Calculated properties

At the PBE level, BaSrTi2O6 (Fm-3m) shows a volume of 13 Å³ per atom.

According to revPBE, the (101̄0) CoNi₂Si₆ surface (P3̄m1, no. 164) (film thickness 6.6 Å) (remark: doubtful: it includes the strain energy of another functional's geometry) has a surface energy of 1.5 J/m².

At the LDA level, a two-dimensional structure of HfSeTe (P3m1, no. 156) (4L) shows a density of states within about 0.2 eV of the Fermi level of 0.232 states/eV per atom.

According to r2SCAN, orthorhombic SrH₂ has a lattice constant a of 6.349 Å, a lattice constant b of 3.843 Å and a lattice constant c of 7.305 Å. As measured, it has a = 6.361, b = 3.857, c = 7.303 Å (293 K, diffraction, on the paper's own axes).